DFT results

Formula & Symmetry & Case & Method & Remark & Result & measured \\
\hline
VNbO$_{4}$ & I4$_{1}$md, tetragonal & - & LAK & - & maximum spin magnetic moment on a single atom 1.740 μ_B & - \\
Ruddlesden–Popper Ba$_{3}$Zr$_{2}$O$_{7}$ & - & neutral $\mathrm{V_{O}}$ (site 2 of 3), 24-atom supercell & r2SCAN+rVV10 & - & maximum spin magnetic moment on a single atom 0.000 μ_B & - \\
gadolinium monoxide (GdO) & F-43m, cubic & (110) face, slab thickness = 7.6 Å & DFT-r2SCAN & not the ground state & maximum spin magnetic moment on a single atom 6.832 μ_B & - \\
Li$_{2}$CuW$_{2}$O$_{8}$ & P-1, triclinic & - & PW91 & - & maximum spin magnetic moment on a single atom 0.578 μ_B & ordered moment 0.65 μB (for Cu, at 1.5 K, by neutron diffraction, on a polycrystal) \\
ordered Ga$_{0.625}$Al$_{0.375}$As & P3m1, trigonal & neutral $\mathrm{V_{Ga}}$ (site 4 of 5), 48-atom supercell & DFT-PBEsol & - & maximum spin magnetic moment on a single atom 0.110 μ_B & - \\
MnZn3 & P63/mmc & (0001) surface, 6.5 Å film & DFT-PBE & - & maximum spin magnetic moment on a single atom 3.735 μ_B & - \\
Li$_{2}$CoCl$_{4}$ & Cmmm, orthorhombic & - & DFT-PBEsol & - & maximum spin magnetic moment on a single atom 2.475 μ_B & ordered moment 2.1 μB (for Co, 1.5 K, zero-field neutron powder diffraction) \\
ordered BiSbSe$_{0.5}$Te$_{2.5}$ & - & neutral $\mathrm{V_{Te}}$ (site 3 of 5) in a sheet, 20-atom supercell & DFT-PBE & - & maximum spin magnetic moment on a single atom 0.000 μ_B & - \\
TiNbO4 & I-4m2 & - & MS2 & - & maximum spin magnetic moment on a single atom 0.510 μ_B & - \\
TaNbO$_{5}$ & P2/m, monoclinic & $\mathrm{As_{O}}$ (site 5 of 6), x_As = 5% & DFT-r2SCAN & - & maximum spin magnetic moment on a single atom 0.398 μ_B & - \\
NaLiMnTa$_{3}$O$_{8}$ & R3m, rhombohedral & - & DFT-PBEsol & - & maximum spin magnetic moment on a single atom 4.042 μ_B; mixing enthalpy with respect to R3m Li$_{2}$MnTa$_{3}$O$_{8}$ and R3m Na$_{2}$MnTa$_{3}$O$_{8}$ 4.924 meV atom⁻¹ & - \\
CrBr$_{2}$Cl & - & atomically thin sheet & DFT-HSE06 & - & maximum spin magnetic moment on a single atom 2.805 μ_B & - \\